DFT results

Compound, Symmetry, Case, Theory, Remark, Average volume per atom [Å3/atom], observed
AlTi₂C MAX phase, "P6₃/mmc, #194", -, HSE03, -, 14, -
Nb₂GaScO₈, "P-1, #2", +1.5% biaxial strain in the (010) plane, CHGNet 0.3.0+D3(BJ) (machine-learned potential), -, 12, -
SnAu₂Sb, "P4/mmm, #123", -, PET-MAD-S 1.6 (machine-learned potential), -, 23, -
Ga₂PdSc₂, "P4/mbm, #127", -, DFT-PBEsol, -, 18, -
Cu₂MgSiS₄, "Pmn2₁, #31", +0.75% biaxial strain in the (100) plane, DFT-PBEsol, -, 18, "unstrained Cu2MgSiS4 (Pmn21): volume 18.83 Å³/atom (293 K, diffraction)"
rock-salt HgS, Fm-3m, -, AM05, -, 20, HgS (F-43m): volume 25.05 Å³/atom (diffraction)
Ni₆TiGe, "P4/mmm, #123", -, WC, -, 11, -
YZrN2, P4/mmm, -, DFT (LDA), -, 13, -
Ga₄Mn, "Im-3m, #229", -, HISS, not the ground state; doubtful, 19, -
In₂Ge₂O₅, "P-3m1, #164", -, r2SCAN+rVV10, -, 13, -
HfSbTe₄, "P2/m, #10", -, rev-vdW-DF2, -, 32, -
GaHg₂CuS₄, "Aem2, #39", -, DFT (r2SCAN), -, 22, -